Calculated properties

Ta₄Rh (space group No. 87), (110)-oriented surface, 5.0 Å film
functional: MS1
theoretical E_gap: 0.0 eV

InGa₂Te₂Se (space group No. 8), 2D slab, 2 layers
functional: HSE06+D3
theoretical E_gap: 1.9 eV

Pd₅Ag₇ (space group No. 12), (100)-oriented surface, 19.3 Å film
functional: WC
theoretical E_gap: 0.0 eV

Mg4Zn3 (space group P63/m), (0001) surface, 11.5 Å film
functional: HSE06 hybrid DFT
theoretical E_gap: 0.0 eV

ordered Cd₀.₆Zn₀.₄Te (space group No. 8), (010)-oriented surface, 4.5 Å film
functional: HSE06 hybrid DFT
theoretical E_gap: 2.9 eV
experiment: Cd0.6Zn0.4Te (alloy, F-43m): band gap = 1.84 eV (film, 4.5 K, exciton photoluminescence plus binding energy)

Sr2RhAuN (space group P4/mmm)
functional: r2SCAN meta-GGA
theoretical E_gap: 0.0 eV

PtV₂S₆ (space group No. 12), 2D slab, 1 layer
functional: rVV10
theoretical E_gap: 0.0 eV

Ba2CuZn (space group P63/mmc)
functional: HSE06 hybrid DFT
theoretical E_gap: 0.0 eV

Zr₆CO₂, (10-10) slab, about 15 Å thick (on the ordered crystal's own axes), with Se for the outermost O
functional: HSEsol
theoretical E_gap: 0.0 eV

Co₂PtNi₂Al₅ (space group No. 123)
functional: vdW-DF2
theoretical E_gap: 0.0 eV

WMo2O6 (space group P42/mnm), (100) surface, 4.9 Å film
functional: HSE03
theoretical E_gap: 0.0 eV

palmierite-type K₂PbMo₂O₈
functional: GW (G0W0@r2SCAN)
theoretical E_gap: 5.6 eV

Li2UTe3 (space group C2/m), (010) surface, 6.4 Å film
functional: r2SCAN+SOC
remark: doubtful: the cells may be in different spin or electronic states, so their differences needn't come from the stated change
theoretical E_gap: 0.3 eV

Rb₂TeBr₃ClI₂ (space group No. 8)
functional: HSE06 hybrid DFT
theoretical E_gap: 2.5 eV

Au2InSn, (11-20) film, about 8 Å thick (on the ordered crystal's own axes), with Bi for the outermost In
functional: MVS
theoretical E_gap: 0.0 eV

Pd₃Ni₄ (space group No. 160)
functional: r2SCAN meta-GGA
theoretical E_gap: 0.0 eV